[PET-OMat-S (machine-learned potential)] Ge2Ni3Zn3 in Pm: heat of formation = -0.12 eV per atom
[DFT-LDA] ClCs2F6Pb in Fm-3m: heat of formation = -2.17 eV per atom
[DFT (PBEsol)] Al3Pt2 in P-3m1 (remark: doubtful: it includes the strain energy of another functional's geometry): heat of formation = -0.99 eV per atom; vs experiment: formation enthalpy -475 kJ/mol (quoted from the de Boer and Pretorius compilations)
[DFT (PBE)] Cu3Pt in Pm-3m: heat of formation = -0.13 eV per atom; vs experiment: formation enthalpy -43.2 kJ/mol
[r2SCAN meta-GGA] AlAsGaIn2Sb3 in Amm2: heat of formation = -0.27 eV per atom
[PBE+U] MnNd2O6Rh in P2_1/c: heat of formation = -2.73 eV per atom
[DFT (PBE)] LuO6RbTi2 in Amm2: heat of formation = -2.95 eV per atom
[MACE-MPA-0 (machine-learned potential)] CuO8SbTe2 in Pm: heat of formation = -0.96 eV per atom
[PBEsol+D3(BJ)] GeN2Zn in R3m (remark: doubtful: it includes the strain energy of another functional's geometry): heat of formation = -0.36 eV per atom
[DFT (PBEsol)] HfO6Pb2Zr in P4/mmm: heat of formation = -2.58 eV per atom
[PET-OMat-S (machine-learned potential)] CdP4Zn5 in P-42m: heat of formation = 0.02 eV per atom
[MACE-MPA-0 (machine-learned potential)] Cd8Se3Te5 in Pm, Pm-ordered, unlike-pair fraction 46%: heat of formation = -0.53 eV per atom
[DFT (PBEsol)] Ba2O6SnZr in P4/mmm: heat of formation = -2.90 eV per atom
[MACE-MPA-0 (machine-learned potential)] Ca2GaLiO4 in P4/mmm: heat of formation = -2.26 eV per atom
[AM05] AlGaN4Sc2 in P-1, P-1-ordered, unlike-pair fraction 60%: heat of formation = -1.44 eV per atom
[WC] HfZr in Pm-3m (remark: doubtful: it includes the strain energy of another functional's geometry): heat of formation = 0.13 eV per atom
[DFT (PBE)] Ag4In2SbSn in Pmm2: heat of formation = 0.06 eV per atom
[DFT (PBEsol)] CuSn3 in P4/mmm: heat of formation = 0.06 eV per atom
[PET-MAD-S 1.6 (machine-learned potential)] HgS2Sn, isolated sheet: heat of formation = -0.20 eV per atom
[PBE+D3(BJ)] MoS2Se2Ta in P-6m2: heat of formation = -0.93 eV per atom
[PET-OMat-S (machine-learned potential)] N6Nb5Zr in P-3m1: heat of formation = -1.06 eV per atom
[revPBE] HfO2 in P42/nmc: heat of formation = -3.23 eV per atom; vs experiment: HfO2 (phase not stated): formation enthalpy -273.6 kcal/mol (298.15 K, combustion calorimetry)
[MACE-MPA-0 (machine-learned potential)] MoRu2Ti in P4/mmm: heat of formation = -0.29 eV per atom
[DFT (PBE)] LaO6Pb2Ta in Pmm2 (remark: doubtful: it includes the strain energy of another functional's geometry): heat of formation = -2.22 eV per atom